Simulation summary

r2SCAN predicts that Ba2Sr3O(O2)4 (C2/m, no. 12) has a shear modulus of elasticity of 45 GPa and a tensile modulus of 114 GPa.
PBEsol gives PbPtTe (P2_13, no. 198) a shear modulus of elasticity of 40 GPa and a tensile modulus of 105 GPa.
r2SCAN predicts that Ta (Cmmm) has a shear modulus of elasticity of 66 GPa and a tensile modulus of 180 GPa. In experiments on Ta (Im-3m), the shear modulus is 68.7 GPa (single crystal, resonant ultrasound spectroscopy) and the Young's modulus is 186 GPa (wire).
r²SCAN+rVV10 gives Cs2Cu2TiSnO6 (P2/c, no. 13) a shear modulus of elasticity of 10 GPa and a tensile modulus of 27 GPa.
r2SCAN gives chalcopyrite In0.5Ga0.5As a shear modulus of elasticity of 37 GPa and a tensile modulus of 93 GPa.
r²SCAN+U predicts that K6Fe6SnSi17O48 (P1, no. 1) has a shear modulus of elasticity of 23 GPa and a tensile modulus of 61 GPa.
r²SCAN+rVV10 predicts that AgNiVO4 (R-3, no. 148) has a shear modulus of elasticity of 25 GPa and a tensile modulus of 69 GPa.
r²SCAN+rVV10 gives Cs2GaAlTe4 (C2/c, no. 15) a shear modulus of elasticity of 9 GPa and a tensile modulus of 24 GPa.
r2SCAN gives MgMoN2 (P63/mmc) a shear modulus of elasticity of 202 GPa and a tensile modulus of 483 GPa.
r2SCAN predicts that Mg4Ir7Si6 (Im-3m) has a shear modulus of elasticity of 91 GPa and a tensile modulus of 236 GPa.
r²SCAN+U+rVV10 gives NiSeO3 (Pnma, no. 62) a shear modulus of elasticity of 69 GPa and a tensile modulus of 173 GPa.
r2SCAN gives YZnAsO (R-3m, no. 166) a shear modulus of elasticity of 54 GPa and a tensile modulus of 138 GPa.
r²SCAN+U gives Mg6NiFeO8 (I4/mmm, no. 139) a shear modulus of elasticity of 121 GPa and a tensile modulus of 295 GPa.
r²SCAN+U predicts that SrMgVO5 (P212121) has a shear modulus of elasticity of 43 GPa and a tensile modulus of 105 GPa.
r²SCAN+rVV10 predicts that In4Se3S (P63mc) has a shear modulus of elasticity of 16 GPa and a tensile modulus of 40 GPa.
r²SCAN+rVV10 gives Zn3Al2Sn3As8 (I-43m) a shear modulus of elasticity of 36 GPa and a tensile modulus of 92 GPa.
r²SCAN+rVV10 gives SrTh3Sb2 (P4/nmm) a shear modulus of elasticity of 28 GPa and a tensile modulus of 75 GPa.
r2SCAN gives Ag2BeSiO4 (Pc, no. 7) a shear modulus of elasticity of 44 GPa and a tensile modulus of 118 GPa.
r²SCAN+rVV10 gives Ag2HgSnTeS3 (Cm, no. 8) a shear modulus of elasticity of 13 GPa and a tensile modulus of 35 GPa.
r2SCAN gives LiF (Pnma, no. 62) a shear modulus of elasticity of 18 GPa and a tensile modulus of 47 GPa. As measured, LiF (Fm-3m) has a shear modulus of 45.8 GPa (300 K, sqrt(C44(C11-C12)/2) from single-crystal constants). As measured, LiF (cubic, Fm-3m) has a Young's modulus of 116 GPa (293 K, polycrystal average from single-crystal data).
r²SCAN+rVV10 predicts that CuGaSiTe2Se2 (C2) has a shear modulus of elasticity of 25 GPa and a tensile modulus of 64 GPa.
r2SCAN gives Ac2O3 (I-42d, no. 122) a shear modulus of elasticity of 36 GPa and a tensile modulus of 96 GPa.
r²SCAN+U+rVV10 gives NiCrO4 (Cmcm) a shear modulus of elasticity of 56 GPa and a tensile modulus of 138 GPa.
r2SCAN predicts that Zr7Sn15TaTcO48 (P1, no. 1) has a shear modulus of elasticity of 96 GPa and a tensile modulus of 247 GPa.
r2SCAN predicts that Y3Cu2Al9 (Immm, no. 71) has a shear modulus of elasticity of 65 GPa and a tensile modulus of 157 GPa.
r2SCAN gives CdZnAlAsSe2 (P2, no. 3) a shear modulus of elasticity of 27 GPa and a tensile modulus of 70 GPa.
r2SCAN gives Sc2HfNi4Ge2Si2 (Immm, no. 71) a shear modulus of elasticity of 101 GPa and a tensile modulus of 250 GPa.
r²SCAN+rVV10 predicts that ScInS3 (P3m1) has a shear modulus of elasticity of 19 GPa and a tensile modulus of 50 GPa.
r2SCAN gives Ca2HfO3 (P6_3/mmc, no. 194) a shear modulus of elasticity of 106 GPa and a tensile modulus of 258 GPa.
r2SCAN predicts that Ba9Ni4Sn5O27 (Cm, no. 8) has a shear modulus of elasticity of 42 GPa and a tensile modulus of 112 GPa.
r2SCAN gives WAl3 (C2) a shear modulus of elasticity of 85 GPa and a tensile modulus of 212 GPa.
r2SCAN gives Zr2Ta3C3N (P3m1, no. 156) a shear modulus of elasticity of 175 GPa and a tensile modulus of 432 GPa.